Calculated properties

crystal & symmetry & case & experiment & theory & remark & result \\
\hline
OII-HfO$_2$ & - & uniaxial strain ε = +2% along [010] & HfO2 (phase not stated): band gap 6.0 eV (gate dielectric) & optB88-vdW & - & calculated bandgap energy 3.66 eV \\
LiAlHf$_2$O$_6$ & No. 25 & - & - & DFT (PBEsol) & - & calculated bandgap energy 2.18 eV \\
Ru$_4$CuGa$_5$ & No. 123 & - & - & r2SCAN+SOC & - & volume per atom 13.4 Å³ per atom \\
La3CuSnSe7 & P6_3, No. 173 & -1% biaxial strain in the (0001) plane & unstrained La3CuSnSe7 (hexagonal, P63): a = 10.721, c = 6.277 Å, density 6.1208 g/cm³ (calculated from X-ray cell) & DFT (r2SCAN) & - & unit-cell parameter a 10.66 Å; cell length c 6.479 Å; density 6.000 g/cm3; nearest-neighbor distance averaged over all atoms 2.579 Å; shortest Cu–X distance (X in the first shell) 2.366 Å; longest Cu bond length in the first coordination shell 2.366 Å \\
Cu$_2$MnZrS$_4$ & No. 42 & - & - & AM05 & - & net magnetization 0.00 μB/atom \\
L12 TiPt3 & Pm-3m & +1% uniaxial strain along [001] & unstrained TiPt3 (Pm-3m): volume 14.80 Å³/atom (diffraction) & DFT (r2SCAN) & - & volume per atom 15.1 Å³ per atom \\
HfSe$_3$ & No. 11 & - & - & DFT (LDA) & - & density of electronic states g(E) within roughly 0.2 eV on either side of the Fermi level 0.211 states/eV per atom \\
Ti4PbN2 & Cmcm & - & - & DFT (r2SCAN) & - & density 7.434 g/cm3; nearest-neighbor distance averaged over all atoms 2.208 Å; unit-cell parameter a 3.246 Å; lattice constant b 10.68 Å; cell length c 11.00 Å; average of the 6 shortest interatomic distances from the Pb site 2.789 Å \\
Li$_2$Ga$_2$Se$_3$Te & No. 5 & - & - & DFT (r2SCAN) & without LO-TO splitting & ω$_{max}$(Γ) 340 cm-1 \\
SrEu4Ag5 & P4/mmm & - & - & WC & doubtful & density of electronic states g(E) within roughly 0.2 eV on either side of the Fermi level 1.145 states/eV per atom \\
FeO & No. 194 & up-up-down spin configuration & - & hybrid DFT (HSE06) & doubtful: the cells may be in different spin or electronic states, so their differences needn't come from the stated change & net magnetization 0.67 μB/atom \\
CoNi$_3$ & No. 139 & at the lattice parameters of PtNi$_3$ & unstrained CoNi3 (alloy, Fm-3m): ordered moment 1.9 μB (for Co, neutron diffuse scattering) & r2SCAN+rVV10 & - & density of electronic states g(E) within roughly 0.2 eV on either side of the Fermi level 1.316 states/eV per atom; spin polarisation near the Fermi level -77.95 %; maximum local spin moment 2.165 μ_B \\